Simulation summary

Formula & Symmetry & Functional & Remark & Average volume per atom [Å3/atom] & observed \\
\hline
CdMnSeTe & R3m & PET-OMat-S (machine-learned potential) & not the ground state & 31 & - \\
Al3BN4 & P-43m & PBE+D3(BJ) & - & 9 & - \\
lanthanum copper oxyselenide & P4/nmm & DFT-PBE & - & 18 & volume = 18.19 Å³/atom (diffraction) \\
gallium phosphide & - & PBE+D3 & - & 21 & volume = 20.24 Å³/atom (diffraction) \\
Mg3NP & Pnma & DFT-PBE & - & 15 & - \\
AlGa3As3Sb & Pmm2 & PET-MAD-S 1.6 (machine-learned potential) & - & 24 & - \\
Au8PbGe3 & P-4m2 & SevenNet-l3i5 (machine-learned potential) & - & 21 & - \\
Ti2NbVO8 (titanium niobium vanadium oxide) & C222 & PET-OMat-S (machine-learned potential) & - & 12 & - \\
2H-silicon carbide & P63mc & DFT-PBEsol & - & 10 & volume = 10.34 Å³/atom (diffraction) \\
cubic perovskite barium titanate & - & DFT (LDA) & - & 12 & volume = 12.89 Å³/atom (diffraction) \\
Cs2IBr & P4/mmm & AM05 & - & 44 & - \\
YSc2Al2N5 (yttrium scandium aluminum nitride) & C2/m & PET-MAD-S 1.6+D3(BJ) (machine-learned potential) & - & 11 & - \\
HfZrS4 & C2/m & PET-OMAD-S+D3(BJ) (machine-learned potential) & - & 20 & - \\
HfGa2-type TiAl2 & - & DFT-PBEsol & - & 16 & TiAl2 (Cmmm): volume = 16.09 Å³/atom (diffraction) \\
β-cobalt & - & EAM (force field) & - & 11 & volume = 11.13 Å³/atom (diffraction) \\
Ge4Si3C & R3m & DFT-r2SCAN & - & 19 & - \\
NaLiTaNbO6 & R3 & DFT-PBEsol & - & 11 & - \\
Ga4Al2SbPAs4 & C2 & GFN1-xTB (tight binding) & - & 24 & - \\
orthorhombic antimony selenide & Pnma & PET-MAD-S 1.6+D3(BJ) (machine-learned potential) & - & 28 & volume = 27.09 Å³/atom (diffraction) \\
intermetallic Co2Ni3Cu & Cm & EAM (force field) & - & 11 & - \\
rock-salt yttrium monosulfide & - & DFT-PBEsol & - & 20 & volume = 20.65 Å³/atom (diffraction) \\
HfTaNbC3 (hafnium tantalum niobium carbide) & P3m1 & MACE-MPA-0 (machine-learned potential) & - & 12 & - \\
β-germanium telluride & - & DFT-PBEsol & - & 26 & volume = 26.81 Å³/atom (diffraction) \\
intermetallic TiCoNi2Al2 & Amm2 & DFT-PBEsol & - & 12 & - \\
boron nitride & F-43m & PET-MAD-S 1.6 (machine-learned potential) & - & 6 & volume = 5.91 Å³/atom (diffraction) \\
SiGe & Pm & PET-OMat-S (machine-learned potential) & - & 22 & - \\
In4AsN3 & P-43m & r²SCAN+rVV10 & - & 18 & - \\
TaNbO3 (tantalum niobium oxide) & Cm & PET-MAD-S 1.6 (machine-learned potential) & - & 11 & - \\
intermetallic NiCdSn2 & P-3m1 & PET-OMat-S (machine-learned potential) & - & 22 & - \\
Co4GeSi3 & Pm & DFT-PBEsol & - & 12 & - \\
Zr4Co4Bi3Sb & P-43m & PET-OMat-S (machine-learned potential) & - & 20 & - \\
Hf2CN & P4/mmm & DFT-PBE & - & 12 & - \\